Simulation summary

Calculations on FeN₂ (space group Pnnm, No. 58) with DFT-PBEsol yield a B0 of 321 GPa. Experimentally, it has a bulk modulus of 344 GPa (powder X-ray diffraction in a diamond anvil cell).
Calculations on MgScRhPt (space group F-43m, No. 216) with DFT-PBEsol yield a B0 of 145 GPa.
With DFT-PBEsol, we obtain for Cs₂RbAg₃As₂ (space group R-3m, No. 166) a B0 of 22 GPa.
With PET-MAD-S 1.6 (machine-learned potential), we obtain for Ti₃Cu₃S₈ (space group R-3m, No. 166) a B0 of 91 GPa.
Calculations on Sr₂BiSbO₆ (space group R3, No. 146) with DFT-PBEsol yield a B0 of 102 GPa.
Calculations on CdHg₃Mg₂O₆ (space group P1, No. 1) with MACE-MPA-0 (machine-learned potential) yield a B0 of 96 GPa.
With MACE-MPA-0 (machine-learned potential), we obtain for HfTaGe (space group I4/mmm) a B0 of 162 GPa.
With DFT-PBEsol, we obtain for Cs₂MoOF₅ (space group I4mm, No. 107) a B0 of 15 GPa.
With PET-OMAD-S (machine-learned potential), we obtain for LaScPt₂Ge₂ (space group P-3m1, No. 164) a B0 of 117 GPa.
With DFT-PBEsol, we obtain for Y₄RuIr₂ (space group R-3m, No. 166) a B0 of 108 GPa.
Calculations on HfZr2Ti2N5 (space group Immm) with DFT-PBEsol yield a B0 of 276 GPa.
With DFT-PBEsol, we obtain for VMo2C2 (space group R-3m) a B0 of 300 GPa.
Calculations on Ga₂Al₃BSb₅As (space group Cm, No. 8) with MACE-MPA-0 (machine-learned potential) yield a B0 of 55 GPa.
Calculations on HfZr₇Au₈In₄ (space group Amm2, No. 38) with MACE-MPA-0 (machine-learned potential) yield a B0 of 121 GPa.
With DFT-PBEsol, we obtain for BaLa2Se3 (space group P-3m1) a B0 of 63 GPa.
With SevenNet-0 (machine-learned potential), we obtain for VCr3Rh20 (space group Fmm2) a B0 of 241 GPa.
With PET-MAD-S 1.6 (machine-learned potential), we obtain for Pb₄MgSe₅ (space group I4, No. 79) a B0 of 44 GPa.
Calculations on tetragonal Heusler MnRh₂Sb with DFT-PBEsol yield a B0 of 198 GPa.
With SevenNet-0 (machine-learned potential), we obtain for Hf3TiMn3Ir (space group Pmmm) a B0 of 180 GPa.
With PET-OMat-S (machine-learned potential), we obtain for SrGa₂S₄ (space group I422, No. 97) a B0 of 35 GPa.
Calculations on MgVO₃ (space group Cmcm, No. 63) with SevenNet-0 (machine-learned potential) yield a B0 of 100 GPa.
With SevenNet-0 (machine-learned potential), we obtain for CsTiTeSe (space group Cc) a B0 of 11 GPa.
With DFT-PBEsol, we obtain for CaYPt2 (space group Amm2) a B0 of 90 GPa.
Calculations on TaNbNi (space group Fddd, No. 70) with DFT-PBEsol yield a B0 of 220 GPa.
Calculations on Y₃PtZn₃Si₂ (space group P-62m, No. 189) with DFT-PBEsol yield a B0 of 100 GPa.
With PET-MAD-S 1.6 (machine-learned potential), we obtain for BaSrSbCl (space group R3m, No. 160) a B0 of 25 GPa.
With DFT-PBEsol, we obtain for Ca₃Pd₂ (space group P4/mbm, No. 127) a B0 of 48 GPa.
Calculations on Co₂Ni₇PtPd₂ (space group I4mm, No. 107) with EAM (force field) yield a B0 of 170 GPa.
With DFT (r2SCAN), we obtain for Sr4MnRe3Si4 (space group I-42m) (remark: not the ground state) a B0 of 31 GPa.
With DFT (r2SCAN), we obtain for CsMgKTe₂ (space group C2/m, No. 12) a B0 of 13 GPa.
Calculations on TiNiGe2 (space group P4/nmm) with DFT-PBEsol yield a B0 of 136 GPa.
Calculations on Hg₂Zn₂S₃Se (space group Cm, No. 8) with MACE-MPA-0 (machine-learned potential) yield a B0 of 54 GPa.